crystal; space group; system; method; remark; result; measured
ZnY5Mg4; P4/mmm; Ca_Y (site 2 of 3), 10% Ca; r2SCAN; -; DOS within ~0.4 eV of EF 0.895 states/eV per atom; -
Al5InGa6O18; P1; -; PBEsol; doubtful; directionally averaged hole effective mass (harmonic mean) 4.688 m_0; -
Al2Ga2PAs3; Fmm2; -; r2SCAN; -; "unit cell dimension a 7.951 Å; b lattice parameter 7.956 Å; cell parameter along the c axis 11.22 Å"; -
TiSn2O4; P42/mbc; -; PBEsol+U; -; "calculated largest eigenvalue gap in the neighborhood of the Fermi level 1.241 eV; calculated E_gap (HOMO-LUMO) 1.241 eV"; band gap 1.5 eV (powder, surface photovoltage spectroscopy)
Au2Ti; I4/mmm; Sc_Ti, 1 in 9; r2SCAN; -; "unit cell dimension a 3.446 Å; cell parameter along the c axis 8.596 Å; average distance from the impurity site to the 10 nearest atoms 2.842 Å; volume change per atom 0.848 %"; -
Hg2CdS3; Cc; P_S (site 3 of 3), 1 in 18; r2SCAN+D3(BJ); -; substitutional energy 1.81 eV; -
W2NbTiN4; Pmm2; neutral V_W (site 2 of 2), 32-atom cell, from the pure elements; r2SCAN; -; E_form -1.40 eV; -
Ta (tantalum); Im-3m; (001) surface, 8.2 Å film; EAM (force field); -; surface formation energy 2.28 J/m2; Ta (Im-3m): mean surface energy 2.5 J/m² (solid-vapor, at the melting point)
Ta3NbW4; Pmmm; Sc substituting for Ta (site 1 of 2), 8.33% Sc; rev-vdW-DF2; -; DOS within ~0.4 eV of EF 0.814 states/eV per atom; -
Ba2TiRuO6; Cmmm; K substituting for Ba, 1 in 6; HSE06; -; "spin polarization ratio near the Fermi energy -99.82 %; net spin magnetization integrated over the cell 7 μB; largest atomic spin magnetic moment 1.486 μB"; -
IrPTe; Pmn21; (010) surface, 4.9 Å film; r2SCAN; -; calculated bandgap energy 0.00 eV; -
YNi11Si; C2/m; neutral Si-on-Ni antisite (next to 12 Ni, 1 Si and 1 Y), 26-atom cell; HSEsol; -; "DOS within ~0.4 eV of EF 0.296 states/eV per atom; spin polarization ratio near the Fermi energy -7.52 %; net spin magnetization integrated over the cell 13.06 μB; largest atomic spin magnetic moment 0.972 μB"; -
ZrSe3 (zirconium triselenide); P21/m; -; revM11; -; "calculated largest eigenvalue gap in the neighborhood of the Fermi level 6.069 eV; calculated E_gap (HOMO-LUMO) 6.069 eV"; optical gap 1.25 eV (ZrSe3 type)
Ga6Zn3Au5Ag; C2/m; far pair; GAM; doubtful: it includes the strain energy of another functional's geometry; pair binding energy (negative = bound) -0.003 eV; -
ZnLa2Ge; Fm-3m; Ca_La, 1 in 16; PBEsol; -; substitutional energy 0.17 eV; -
Al3In5P3As5; Pm; neutral V_P (next to 1 Al and 3 In), 32-atom cell, from the pure elements; r2SCAN+D3(BJ)-ATM; doubtful: it includes the strain energy of another functional's geometry; E_form 2.85 eV; -
Sn2NbHf6; P31m; -; PBEsol; -; DOS within ~0.4 eV of EF 0.798 states/eV per atom; -
Ni2FeMn3; P4/mmm; -; r2SCAN; "doubtful: it relaxed to a cell whose proportions differ from the given one's by over 8%; without LO-TO splitting"; ω_max(Γ) 293 cm⁻¹; -
BiY6O12; R-3; -; r2SCAN; -; DOS within ~0.4 eV of EF 0.577 states/eV per atom; -
HgKSe; -; thin film exposing the (001) face, about 7 Å thick (on the ordered crystal's own axes); optB88-vdW; -; conduction band minimum below the vacuum level 2.30 eV; -
Ag4Pd2InSb; Immm; -; r2SCAN; -; Pd–neighbour distance averaged over the 10 closest atoms 2.888 Å; -
Pt6Ca3B2Si; C2/m; neutral V_Ca (20-fold site), 36-atom cell; r2SCAN; -; DOS within ~0.4 eV of EF 0.294 states/eV per atom; -
Hf3Ni2Zn9; Immm; (001) surface, 10.9 Å film; vdW-DF; -; calculated bandgap energy 0.00 eV; -
Ti3VCo4; P4/mmm; (110) surface, 10.4 Å film; r2SCAN; doubtful; "DOS within ~0.2 eV of EF 0.624 states/eV per atom; spin polarization ratio near the Fermi energy 29.84 %; largest atomic spin magnetic moment 1.714 μB"; -
Si5C; P2/m; neutral Si interstitial, 24-atom cell, Si-rich; r2SCAN; -; E_form 1.46 eV; -
Mo3TaTi2; P3m1; -; SevenNet-l3i5 (machine-learned potential); -; E_form -0.16 eV atom⁻¹; -
PtSn3S8; P2/m; nanosheet, 1 layer; rev-vdW-DF2; -; cleavage energy Ecl 0.30 J/m2; -
ZrTi2Ni9; C2/m; Mo substituting for Ti, 1 in 6; HSE06; -; DOS within ~0.4 eV of EF 0.231 states/eV per atom; -
PtSn2HfSe8; -; nanosheet; HSE06; -; VBM depth below vacuum 6.30 eV; -
CuMgBaAs2; I-4m2; (100) surface, 8.4 Å film; r2SCAN; -; work function Φ 3.28 eV; -
ZnNiLa2O6; C2/m; neutral V_Ni, 40-atom cell, from the pure elements; r2SCAN; -; E_form 7.50 eV; -
Os2WCr5S8; P1; -; MACE-MPA-0 (machine-learned potential); -; bulk modulus B 105 GPa; -